crystal	symmetry	system	functional	volume [Å³ per atom]	expt.
zinc silicate-II	-	+3.6% uniaxial strain along [001]	PBE	11.7	unstrained Zn2SiO4 (R-3): volume 12.42 Å³/atom (diffraction)
BaCdOSe	Cmcm, #63	-	PBEsol	22.7	-
InBN₂	P4̄m2, #115	-	PBE	10.2	-
Cd₄ZnSe₄Te	R3m, #160	-1% uniaxial strain along [0001]	PBE	29.6	-
Ba3Sr3Mn2N6	P-6	-	PBEsol	20.6	-
LiScS₂	P3m1, #156	-1% biaxial strain in the (0001) plane	PBE+D3(BJ)	20.1	-
molybdenum phosphide	P6̄m2, #187	-1.6% biaxial strain in the (0001) plane	r2SCAN	14.1	unstrained MoP (P-6m2): volume 14.35 Å³/atom (diffraction)
half-Heusler MnCoSb	F4̄3m, #216	-	PBE	16.4	-
SnHfGe₂	P4̄m2, #115	-	LAK	30.7	-
Sn₄S₇Se	R3m, #160	-2.4% biaxial strain in the (10-10) plane	LDA	22.1	-
BaSrBi	I4/mmm	+2% biaxial strain in the (001) plane	SevenNet-0 (machine-learned potential)	44.4	-
IrSn₂	Fm3̄m, #225	-	PBEsol	21.2	volume 21.22 Å³/atom (diffraction)